Calculated properties

SevenNet-0 (machine-learned potential) predicts that Ti₃MoRu₂ [#123] has a V/N of 15 Å³ per atom. DFT-r2SCAN gives In4GeS3 [I4/mmm] (+2% uniaxial strain along [100], other dimensions held) a mean nearest-neighbour (NN) spacing of 2.793 Å, a shortest Ge–neighbor distance in the first coordination shell of 2.781 Å and a first-shell Ge bond distance (max.) of 2.866 Å. DFT-HSE06 gives ZrIr [Cmcm] a formation enthalpy of -1.0 eV atom⁻¹. DFT-r2SCAN predicts that zinc tantalate [#5] has a formation enthalpy of -2.7 eV atom⁻¹. DFT-PBEsol predicts that In₂GaNAs₂ [#119] has a c44 of 43.46 GPa, a νH of 0.310, a theoretical Vickers hardness (Hv, empirical model) of 5.133 GPa, a longitudinal sound speed in the polycrystalline material of 4.559 km s⁻¹, a transverse wave speed cT in a polycrystalline solid of 2.392 km s⁻¹ and a Debye temperature from elastic constants of 286.1 K. When Sn0.125Ge0.875 (alloy, Fd-3m) is measured, the band gap is 0.49 eV (film, 4 K, photoluminescence peak). DFT-HSE06 gives ordered Sn₀.₁₂₅Ge₀.₈₇₅ [#156] a computed E_gap of 0.0 eV. DFT-HSE06 predicts that ScNbGa [P4/nmm] has a computed E_gap of 0.0 eV. DFT-HSE06 predicts that CaNi₂SiAs [#107] (remark: without LO-TO splitting) has a highest phonon wavenumber at q = 0 (without LO–TO splitting) of 333 cm-1. HSE03 predicts that magnesium germanium diphosphide [#115] has a V/N of 22 Å³ per atom. DFT (LDA) gives SiGeCl4 [Pmn21] (+3% biaxial strain in the (100) plane) a V/N of 27 Å³ per atom. vdW-DF3-opt2 predicts that RuAsTe [#14] (remark: doubtful: it includes the strain energy of another functional's geometry) has a formation enthalpy of -0.4 eV atom⁻¹. DFT-r2SCAN gives Ti₅Te [#12] (on the lattice of Zr5Te) a frequency of the lowest Γ-point optical mode (negative values denote imaginary frequencies) of 37.24 cm-1. DFT-r2SCAN predicts that Sr₆SiGeO₂ [#44] (at 2 GPa) has a frequency of the lowest Γ-point optical mode (negative values denote imaginary frequencies) of 10.09 cm-1. DFT-PBEsol predicts that MgAl₂GeN₄ [#121] has a me* of 0.32 mₑ. DD-r2SCANH gives Cu₂CdSiS₂Te₂ [#5] a computed E_gap of 1.7 eV. PET-MAD-S 1.6 (machine-learned potential) predicts that AlB3PNAs2 [Cm] has an incompressibility of 141 GPa.